| Formula | Space group | Theory | Cell volume per atom [Å3/atom] | expt. |
|---|---|---|---|---|
| SnPb<sub>2</sub>SrTe<sub>4</sub> | P4/mmm | PET-MAD-S 1.6 (machine-learned potential) | 35.0 | - |
| NaBC | P-6m2 | DFT-PBEsol | 9.4 | - |
| Zn3PbS4 | Pm-3m | DFT (r2SCAN) | 19.0 | - |
| FeNiZn2 | P4/mmm | DFT (r2SCAN) | 12.1 | - |
| LaAuAs | P63/mmc | DFT (r2SCAN) | 23.9 | - |
| CoIrTi<sub>4</sub> | P4/mmm | PET-OMat-S (machine-learned potential) | 14.9 | - |
| SrHN | Pnma | DFT (r2SCAN) | 13.9 | - |
| WVSiC<sub>3</sub> | Cm | PET-OMAD-S (machine-learned potential) | 11.4 | - |
| PtSi<sub>2</sub> | Pnnm | HISS | 15.6 | - |
| Ni<sub>4</sub>RuCo<sub>3</sub>Si<sub>4</sub> | Pm | DFT-PBEsol | 10.8 | - |
| PuRbCsO<sub>2</sub>Br<sub>4</sub> | Cm | DFT-PBEsol | 30.9 | - |
| cubic Pt<sub>3</sub>Zr | - | EAM (force field) | 17.5 | volume = 15.88 Å³/atom (diffraction) |
| Au<sub>2</sub>CaSr<sub>3</sub>O<sub>4</sub>Cl<sub>2</sub> | Pm | DFT-PBEsol | 20.8 | - |
| BaI<sub>4</sub> | P-1 | DFT (r2SCAN) | 48.1 | - |
| Sn<sub>4</sub>AuAg<sub>3</sub>Sb<sub>4</sub> | P-43m | optB88-vdW | 27.4 | - |
| Nb<sub>2</sub>Ti | Cmcm | DFT-PBEsol | 17.1 | - |